Simulation summary

compound	symmetry	case	method	remark	result
orthorhombic platinum monogermanide	-	(011) facet	RPBE	-	RPBE molecular adsorption energy of O2 -0.56 eV
Sn5AlPt6	P-62m	-	r2SCAN	-	ΔH_f -0.65 eV per atom
Mg3Ni2	P42/mnm	-	r2SCAN	-	calculated energy gap 0.00 eV
Co3Mo2Si	P63/mmc	(11-22) facet	RPBE	on (11−22), next to Co and Mo	ΔE‡(N2* dissociation, RPBE) 0.58 eV; E_TS for N2 dissociation in RPBE -0.08 eV; final-state energy E_FS for N2 dissociation (adjacent fragments, RPBE) -1.54 eV
Au2Cu8IrNi14Co18	R-3m	-	r2SCAN	-	D_calc 10.24 g/cc; ΔE vs. competing phases 64 meV atom⁻¹; E_coh 4.50 eV per atom; DOS(E_F) 0.70 per eV per atom
Ga2InSc2	P4/mbm	-	r2SCAN	-	shear modulus 54 GPa; Young's modulus 134 GPa
Mg11Fe4O15	Immm	-	HSE06	-	calculated minimum direct band gap 3.46 eV
Ge2TeSe	Pmc21	-	HSE06	-	calculated energy gap 1.04 eV
GaNbSi	Cmcm	(131) facet	r2SCAN	-	electron work function 4.35 eV
Rh2Y5Te2	Cmce	-	r2SCAN+rVV10	-	calculated energy gap 0.00 eV
Rb2Ti3InBi4	R-3m	-	PBEsol	-	ΔH_f -0.30 eV per atom
Na2CaAl2SiO12P2	I41/acd	Na_{i}	r2SCAN	-	single-atom sodium binding energy in the host -4.79 eV; insertion voltage for a single Na atom -4.79 V; relaxation volume of one Na interstitial 15.9 Å³; Δμ_tot of the cell upon incorporation of a single Na atom 0.00 μB; initial Na insertion voltage -4.79 V
trirutile-type magnesium tantalate	-	-	r2SCAN	-	shear modulus 102 GPa; Young's modulus 260 GPa
SnInCdNi9N3	R3m	-	r2SCAN	-	shear modulus 43 GPa; Young's modulus 117 GPa
CsAs2S3	Pmmn	-	r2SCAN+rVV10	-	magnetic moment per atom 0.00 μB/atom
BaNH	Pnna	-	HSE06	-	calculated energy gap 2.44 eV
Tb2C2Te	C2/c	-	r2SCAN	-	D_calc 7.67 g/cc; ΔE vs. competing phases -41 meV atom⁻¹; DOS(E_F) 0.20 per eV per atom
ZrGaAlSi	I-4m2	-	r2SCAN	-	magnetic moment per atom 0.00 μB/atom
GaPt5Ti	P4/mmm	-	r2SCAN	-	shear modulus 98 GPa; Young's modulus 255 GPa
TaSbO4	Pna21	-	r2SCAN	-	hydrogenic acceptor binding energy 17.0 meV; acceptor Bohr radius 6.4 angstrom; total (electronic + ionic) dielectric constant ε_0 for screening of a point charge 65.9
VAsO5 (vanadyl arsenate)	P212121	-	r2SCAN+U	-	shear modulus 61 GPa; Young's modulus 150 GPa
LaYB2O6	R-3	-	an estimate of Ce³⁺'s light (PBEsol ΔSCF and a learned potential's force constants, scaled to measurement)	-	estimated E_em (Ce³⁺, 5d→4f) 3.63 eV
ZnSiN2 (zinc silicon nitride)	P3m1	-	a calculation of effective masses (r2SCAN on HSE06's structure, without spin-orbit coupling)	-	vertical energy spacing from the valence band edge to the next band below 0.00 eV
Pr2PdTiO7	Imma	-	PBEsol	-	D_calc 6.54 g/cc
Th2AgYTe6	C2/m	-	r2SCAN+D4	-	average volume per atom 36.7 Å³/atom
HfB2O5	P3121	-	r2SCAN	-	calculated energy gap 4.45 eV
Cu6CaO8	C2/m	-	r2SCAN+U+rVV10	-	ΔH_f -1.03 eV per atom
ScAl3O6	R3	(01-12) surface	r2SCAN	-	surface energy γ 1.69 J/m²
TiTl4O4	P42/n	-	r2SCAN+rVV10	-	ΔE vs. competing phases 65 meV atom⁻¹
Nb7Ru6B8	Immm	-	r2SCAN	-	average volume per atom 11.8 Å³/atom
Os3CoSi4	Im-3m	(321) facet	r2SCAN	-	surface energy γ 1.68 J/m²
LuAlO3	P63/mmc	-	TASK	-	calculated TASK lowest direct band gap minus fundamental band gap 0.36 eV